Calculated properties

| compound | space group | case | method | volume [Å³/atom] | observed |
|---|---|---|---|---|---|
| Cs2MgH4 | I4/mmm | - | AM05 | 19.9 | Cs2MgH4 (Pnma): volume 23.59 Å³/atom (diffraction) |
| CdOSZn | Cc, monoclinic | - | vdW-DF2 | 19.7 | - |
| barium strontium titanium oxide (BaSrTi2O6) | Fm-3m, cubic | - | hybrid DFT (HSE06) | 12.2 | - |
| Sc2PdLi intermetallic | Immm, orthorhombic | - | DFT (r2SCAN) | 18.4 | - |
| Nb2MoCo intermetallic | P4/mmm, tetragonal | - | DFT (PBEsol) | 15.1 | - |
| MgSe3TeZn3 | R3m, rhombohedral | - | hybrid DFT (HSE06) | 25.5 | - |
| HfZrTiTe6 | P312 | - | BEEF-vdW | 31.0 | - |
| Hf8CuRuRh2 intermetallic | I4/mmm, tetragonal | - | r2SCAN+SOC | 18.5 | - |
| GeMg2O4 | Imma, orthorhombic | - | PET-OMat-S (machine-learned potential) | 10.6 | GeMg2O4 (Fd-3m): volume 10.01 Å³/atom (diffraction) |
| Pd2PtAg intermetallic | P4/mmm, tetragonal | - | DFT (LDA) | 14.7 | - |
| BaIn2Ga2 intermetallic | I4/mmm, tetragonal | at 4 GPa | HSEsol+SOC | 23.3 | - |
| Nb10CoRh intermetallic | C2/m, monoclinic | +1.5% biaxial strain in the (100) plane | DFT (r2SCAN) | 17.2 | - |